Calculated properties

| crystal | symmetry | system | method | result | experiment |
|---|---|---|---|---|---|
| tetradymite-type Bi<sub>2</sub>Te<sub>2</sub>Se | - | - | DD-r²SCANH | calculated lowest direct bandgap 0.658 eV | band gap 0.3 eV (kawazulite, rhombohedral tetradymite-type, single crystal, 295 K, infrared reflectance with Kramers-Kronig analysis) |
| tetragonal In1 La1 O4 Sr1 | I4mm | - | DFT-PBEsol | calculated lowest direct bandgap 3.654 eV | - |
| trigonal Ca2 H2 O3 | P-3m1 | -1.6% uniaxial deformation along [11-20] | ωB97X | calculated lowest direct bandgap 10.46 eV; 50th-percentile optical transition energy 17.03 eV | - |
| MgTe | Fm-3m | - | DFT-HSE06 | calculated lowest direct bandgap 3.063 eV; 50th-percentile optical transition energy 5.168 eV | MgTe (F-43m): band gap 3.6 eV |
| Ag2MgSiO4 | I-4 | - | DFT-r2SCAN | calculated lowest direct bandgap 1.520 eV | - |
| Pb3F4Br2 | P-3m1 | - | DFT-PBEsol | calculated lowest direct bandgap 3.369 eV | - |
| rhombohedral As2 Bi2 Se3 Te3 | R3m | - | r²SCAN+rVV10 | calculated lowest direct bandgap 0.428 eV | - |
| monoclinic Au1 Se2 Sr1 | C2/m | - | SCAN | calculated lowest direct bandgap 1.115 eV | - |